Formula; Space group; Method; Mean atomic volume [A^3/atom]; measured
Tl3GaF6; P21/c, monoclinic; r2SCAN+rVV10; 18; -
MnTaAsO2; Cmcm; DFT (r2SCAN); 15; -
CsUS3; Pm-3m; r2SCAN+rVV10; 28; -
EuAl2S4; Cccm, orthorhombic; DFT (r2SCAN); 23; -
Zr5Sb3Se; P63/mcm; DFT (r2SCAN); 22; -
Mo3P; Pm-3n; DFT (r2SCAN); 14; Mo3P (I-42m): volume = 14.46 Å³/atom (173 K, diffraction)
CrIr2O6; P42/mnm, tetragonal; DFT (r2SCAN); 10; -
CrF2; P21/c, monoclinic; r2SCAN+U+rVV10; 12; -